Computed values

## rock-salt ZrN (Fm-3m), -3% biaxial strain in the (001) plane
SCAN results
V/N: 11.5 A^3/atom
expt.: unstrained ZrN (Fm-3m): volume = 11.99 Å³/atom (diffraction)

## trigonal Te (P3221), -3% uniaxial strain along [1-100]
PBE+D3(BJ) results
V/N: 31.6 A^3/atom
expt.: unstrained Te (P3121): volume = 34.00 Å³/atom (diffraction)

## MgSn<sub>2</sub>O<sub>5</sub> (Cmcm)
MACE-MPA-0 (machine-learned potential) results
V/N: 13.4 A^3/atom

## SnGe<sub>9</sub> (R3m)
GFN1-xTB (tight binding) results
V/N: 25.1 A^3/atom

## InAlP2 (P-4m2), +1% biaxial strain in the (001) plane
PET-OMAD-S (machine-learned potential) results
V/N: 23.0 A^3/atom

## In<sub>2</sub>Ag<sub>3</sub>Sn<sub>2</sub> (C2/m)
PET-OMat-S (machine-learned potential) results
V/N: 23.1 A^3/atom

## TiNbAl<sub>6</sub> (C2/m)
PET-OMat-S (machine-learned potential) results
V/N: 15.9 A^3/atom

## MgI2 (R-3m)
PET-MAD-S 1.6+D3(BJ) (machine-learned potential) results
V/N: 33.9 A^3/atom
expt.: MgI2 (P-3m1): volume = 34.18 Å³/atom (150 K, diffraction)